Computed values

LC-ωPBE gives Bi$_{2}$Ba$_{3}$As$_{4}$ (C2/c, #15) a calculated band gap of 5.36 eV.
DD-r2SCANH predicts that BiLaO$_{3}$ (P$\bar{3}$m1, #164) has a calculated smallest direct gap of 3.989 eV.
PET-MAD-S 1.6 (machine-learned potential) predicts that HgScAlSe2Te2 (C2) has an energy of formation of -0.84 eV/atom.
r2SCAN gives Al$_{4}$In$_{2}$YNd (P4/mmm, #123) a bulk modulus of 69 GPa.
r2SCAN gives La4Ni6Au2SiGe7 (I-42m) an elastic constant C33 of 187.9 GPa, an elastic constant C44 of 69.35 GPa, a Poisson's ratio (Hill average) of 0.296, a longitudinal speed of sound in a polycrystal of 4.756 km/s, a transverse speed of sound in a polycrystal of 2.561 km/s and an elastic Debye temperature of 326.0 K.
evGW@r2SCAN predicts that C$_{18}$Br$_{6}$ (Fdd2, #43) (external pressure of 3 GPa) has a calculated smallest direct gap of 2.618 eV.
LAK gives Zr$_{2}$Ti$_{2}$O (P4/mmm, #123) ((110) plane strained biaxially by +1.6%) a density of states within about 0.2 eV of the Fermi level of 0.895 states/eV per atom, an energy relative to the unstrained cell of 6.689 meV/atom and a mean in-plane stress, positive in tension of 4.078 GPa.
PBEsol+D3(BJ) gives Cs2AgSnBr5Cl (I4mm) a density of states within about 0.2 eV of the Fermi level of 0.129 states/eV per atom.
WC gives Al$_{2}$In (P$\bar{3}$m1, #164) ((0001) plane strained biaxially by -1%) a volume of 19.5 Å³/atom.
HSE06 predicts that Sn$_{6}$AgNi (P$\bar{3}$, #147) has a density of states within about 0.4 eV of the Fermi level of 0.373 states/eV per atom.
r2SCAN predicts that ordered MgMnS$_{1.5}$Se$_{0.5}$ (Cm, #8) (+2% strain applied along the [001] axis) has a volume of 23.1 Å³/atom.
optB88-vdW gives InWO$_{4}$ (P$\bar{3}$m1, #164) ((10$\bar{1}$0) plane strained biaxially by -1%) a calculated smallest direct gap of 4.089 eV.
vdW-DF-cx gives NiCo$_{3}$ (P6$_{3}$/mmc, #194) (external pressure of 8 GPa) a net moment of 1.34 μB/atom.
PBEsol gives CdSiO3 (P21/c) (-1% uniaxial strain along [010]) a volume of 12.7 Å³/atom. Experimentally, unstrained CdSiO3 (P21/c) has a volume of 12.62 Å³/atom (293 K, diffraction).
PBEsol predicts that AgFe$_{4}$Hf (F$\bar{4}$3m, #216) has an energy of formation of -0.09 eV/atom.
PBEsol gives Co$_{8}$Fe$_{2}$WNb (P$\bar{4}$m2, #115) an energy of formation of -0.03 eV/atom.